Calculated properties

At the HSE level, CsAsF6 (#216) shows a computed band gap E_g of 8.6 eV.
According to DD-r2SCANH with spin-orbit coupling, hexagonal Y(OH)3 has a computed band gap E_g of 7.3 eV.
At the r2SCAN+rVV10 level, MgAl2S4 (Pc) shows a computed minimum direct band gap of 4.43 eV. When MgAl2S4 (Pnma) is measured, the band gap is 4.14 eV (single crystal, 300 K, optical energy gap).
According to r²SCAN, Li3Ti4O9 (#12) has a net spin moment of 0.0 μB per atom.
According to r²SCAN, CrSbS3 (#62) has a site magnetic moment (max.) of 2.76 μ_B, a spontaneous magnetization of 0.33 T and a ferromagnetic stabilization energy relative to the lowest competing magnetic order of 1 meV per magnetic atom. In experiments on CrSbS3 (Pnma), the ordered moment is 2.37 μB (for Cr, neutron powder diffraction).
At the GGA-PBE level, Ti3NiB2 (#38) shows a ρ of 5.32 g/cm³, an energy above the lowest-energy combination of other phases of 40 meV/atom, an E_coh per atom of 6.17 eV atom⁻¹ and a density of states at the Fermi level of 0.69 per eV per atom.
At the r²SCAN level, Cs3LaF6 (#225) shows a net spin moment of 0.0 μB per atom.
At the GGA-PBE level, LiMgVO4 (Cmcm) shows a computed band gap E_g of 3.4 eV. Measurements on it find a band gap of 3.43 eV (powder, UV-Vis diffuse reflectance).
According to r2SCAN+rVV10, YGeTe (#129) has a cell volume per atom of 25 Å³ per atom.
At the r²SCAN level, YPt4Ga (#191) shows a heat of formation of -0.9 eV atom⁻¹.
According to r²SCAN, ordered In0.5Al0.5F3 (#14) has a heat of formation of -3.3 eV atom⁻¹.
According to r²SCAN, NiPd2Au (#123) has a cell volume per atom of 15 Å³ per atom.
According to r2SCAN+U, HgV2O6 (#139) has a cell volume per atom of 32 Å³ per atom. When HgV2O6 (Pbca) is measured, the volume is 11.81 Å³/atom (diffraction).
According to GGA-PBE, VO2 (#137) has a site magnetic moment (max.) of 0.78 μ_B, a spontaneous magnetization of 0.27 T, a magnitude of the spin polarization at the Fermi level of 99 % and a ferromagnetic stabilization energy relative to the lowest competing magnetic order of 1 meV per magnetic atom.
According to r2SCAN0, inverse perovskite LiSrF3 has a heat of formation of -3.8 eV atom⁻¹.
At the r²SCAN level, CrIr3 (P63/mmc) shows a computed band gap E_g of 0.0 eV.
At the HSE06+D3 level, Hg3Te2I2 (#199) shows a computed band gap E_g of 2.4 eV. In experiments on Hg3Te2I2 (C2/c), the band gap is 1.93 eV (direct).
At the GGA-PBE level, GdPd3 (Pm-3m) shows a ρ of 11.08 g/cm³, an energy above the lowest-energy combination of other phases of -150 meV/atom, an E_coh per atom of 4.55 eV atom⁻¹ and a density of states at the Fermi level of 0.34 per eV per atom.
According to r²SCAN, Ra5SbSe4 (#12) has a net spin moment of 0.0 μB per atom.
According to r²SCAN, SrZnHf2O6 (#146) has a cell volume per atom of 13 Å³ per atom.
At the r²SCAN level, Bi2Si2O7 (#113) (no spin) shows a ρ of 5.84 g/cm³ and an E_coh per atom of 5.20 eV atom⁻¹.
According to r²SCAN, YCrP (#129) has a net spin moment of 0.0 μB per atom.
At the r2SCAN+rVV10 level, Na2CuBe3P3 (#186) shows a ρ of 2.69 g/cm³, an energy above the lowest-energy combination of other phases of 38 meV/atom and an E_coh per atom of 3.62 eV atom⁻¹.
According to r²SCAN, BaRu2Ge2 (Fddd) has a net spin moment of 0.0 μB per atom.